| Compound | Symmetry | Case | Method | Remark | Average volume per atom [Å³/atom] | lab value |
|---|---|---|---|---|---|---|
| Nb5Se4 | I4/m | - | MACE-MPA-0 (machine-learned potential) | - | 19.0 | - |
| C6H8Al2O4 | P-1 | at 1.5 GPa | PET-OMat-S+D3(BJ) (machine-learned potential) | - | 8.9 | - |
| Y2Fe2In | Cmmm | +1.6% biaxial strain in the (010) plane | SevenNet-l3i5 (machine-learned potential) | - | 21.5 | - |
| ZrNiGe | Pnma | +1% uniaxial strain along [010] | r2SCAN | - | 15.6 | - |
| Cs2LiFeC6N6 | Fm-3m | - | MS1 | - | 18.5 | volume 18.46 Å³/atom (diffraction) |
| Ba2Cu2AsSbF2 | P4mm | -1.2% biaxial strain in the (001) plane | PET-MAD-S 1.6 (machine-learned potential) | - | 21.6 | - |
| TiTcNiAl | F-43m | - | MS2 | - | 13.4 | - |
| AuAsF6 | Fm-3m | - | r2SCAN | doubtful | 18.6 | - |
| caesium dichlorobromide (CsBrCl2) | P6_3/mmc | - | HSE06 | - | 51.9 | - |
| NbMoC2 | P-62m | - | PBEsol | - | 10.7 | - |
| Hf2TaCo9 | R-3m | - | PBEsol | - | 12.1 | - |
| ThCuPO | P4/nmm | -1% biaxial strain in the (110) plane | r2SCAN | - | 15.5 | - |